Computed values

Formula	Space group	Case	Method	Remark	Highest zone-center phonon frequency [cm⁻¹]	lab value
KLaTi2O6	Amm2	-	MACE-MPA-0 (machine-learned potential)	without LO-TO splitting	740	-
SnSi5Ge6	Cm	-	MACE-MPA-0 (machine-learned potential)	without LO-TO splitting	317	-
Nb3Al3N8	Pm	-	PET-OMat-S+D3(BJ) (machine-learned potential)	without LO-TO splitting	943	-
ordered Sc0.8In0.2N	I4/mmm	-	PET-OMat-S+D3(BJ) (machine-learned potential)	without LO-TO splitting	634	-
TiSi2C3	P3m1	-	PET-OMat-S (machine-learned potential)	without LO-TO splitting	795	-
BeInAs	P6_3/mmc	-	DFT-PBEsol	doubtful; without LO-TO splitting	681	-
Tl3SbO3	R3m	-	DFT-PBEsol	without LO-TO splitting	572	-
MoSeTe	P-6m2	-	DFT (LDA)	without LO-TO splitting	342	-
Ge5Si3	P3m1	-	CHGNet 0.3.0 (machine-learned potential)	without LO-TO splitting	339	-
zinc-blende ZnS	F-43m	-	DFT-PBE	without LO-TO splitting	261	highest zone-centre phonon = 277 cm⁻¹ (Raman scattering at room temperature)
AlInCu2O4	P-3m1	+3.6% axial strain along [1-100] at fixed cross-section	MACE-MPA-0+D3(BJ) (machine-learned potential)	without LO-TO splitting	709	-
Ru2LaSi2	I4/mmm	-	SevenNet-0 (machine-learned potential)	without LO-TO splitting	328	-
rutile-type FeF2	-	+0.5% uniaxial deformation along [001]	SevenNet-0 (machine-learned potential)	without LO-TO splitting	367	unstrained FeF2 (P42/mnm): highest zone-centre phonon = 494 cm⁻¹ (Raman)
LiPd4CuAl2	R-3m	-	PET-OMat-S (machine-learned potential)	without LO-TO splitting	414	-
ordered NiGe0.25Si0.75	Pm	-	PET-OMat-S (machine-learned potential)	without LO-TO splitting	391	-
4H-SiC	P6_3mc	-	DFT-PBEsol	without LO-TO splitting	903	SiC (3-layer polytype, F-43m): highest zone-centre phonon = 795 cm⁻¹ (Raman)